Calculated properties

r2SCAN+rVV10 predicts that trigonal In<sub>6</sub>Al<sub>2</sub>P<sub>7</sub>As [P3m1] (on the lattice of Ga6Al2P7As) has a calculated lowest direct band-gap energy E<sub>dir</sub> of 2.004 eV.
PW91 gives PbZrO2Se [P4/mmm] (at 2.5 GPa) a calculated lowest direct band-gap energy E<sub>dir</sub> of 1.113 eV.
PBE0@PBE gives Ruddlesden-Popper Ba<sub>2</sub>SnO<sub>4</sub> [I4/mmm] (+3% biaxial strain in the (110) plane, other dimensions held) a calculated lowest direct band-gap energy E<sub>dir</sub> of 4.914 eV.
GLLB-SC predicts that monoclinic ordered In<sub>0.25</sub>Ga<sub>0.75</sub>N [Cm] (+1% biaxial strain in the (100) plane) has a calculated lowest direct band-gap energy E<sub>dir</sub> of 1.701 eV. Measurements on In0.25Ga0.75N (alloy, P63mc) find a band gap of 2.55 eV (film, 105 nm, 295 K, optical transmission).
GGA-PBEsol gives monoclinic LiNbO<sub>3</sub> [P2<sub>1</sub>/c] (+3% uniaxial strain along [010], other dimensions held) a calculated lowest direct band-gap energy E<sub>dir</sub> of 3.352 eV. In the lab, unstrained LiNbO3 (R3c) shows a smallest direct gap of 3.8 eV (single crystal, optical absorption).
GGA-PBE predicts that CdZnSSe [P3m1] (+2.4% biaxial strain in the (0001) plane, other dimensions held) has a calculated lowest direct band-gap energy E<sub>dir</sub> of 0.980 eV. Experiment gives Cd0.5Zn0.5S0.5Se0.5 (wurtzite, P63mc) a band gap of 2.45 eV (film, 300 K, optical transmission).
HSE gives Al4P3As [Cm] a calculated lowest direct band-gap energy E<sub>dir</sub> of 2.458 eV.
GGA-PBEsol predicts that hexagonal ScGaO<sub>3</sub> [P6<sub>3</sub>/mmc] has a calculated lowest direct band-gap energy E<sub>dir</sub> of 2.996 eV.